lanthanum aluminum oxide (La₃AlO₆) (Cmc2₁), point defect Br_O (site 3 of 4), 1/24 substitution | r²SCAN+D3(BJ)-ATM | total spin magnetic moment of the cell 1 μ_B | largest local spin magnetic moment μ_spin 0.068 μ_B
Ti2Br4ICl (Pm) | LDA (remark: doubtful: the gap is so narrow that the bands may be crossed or inverted) | calculated band-gap energy 0.09 eV
Mg2Cd3Te5 (Cm) | r²SCAN | calculated largest spacing between adjacent energy levels near the Fermi level 1.841 eV | calculated gap between the highest occupied and lowest unoccupied levels 1.841 eV; vs observed: Cd0.6Mg0.4Te (alloy, F-43m): band gap = 2.35 eV (film, 5 K)
Hf₂PSe (R3m), point defect As_P, As doping level: 14.3% | HSE | electronic DOS in a window of about ±0.4 eV centered on the Fermi energy 0.467 states/eV per atom